* LaMnSi2 (Cmcm): DFT-HSE06 mean density of states in a window of roughly ±0.2 eV centred on E_F 0.219 states/eV per atom, DOS spin polarization near E_F 0.32 %, maximum local spin moment 4.133 Bohr magnetons; vs expt.: ordered moment 2.07 μB (for Mn, 2 K, neutron powder diffraction)
* MgBi2 (I4122): DFT-PBEsol atomic volume 32 Å3/atom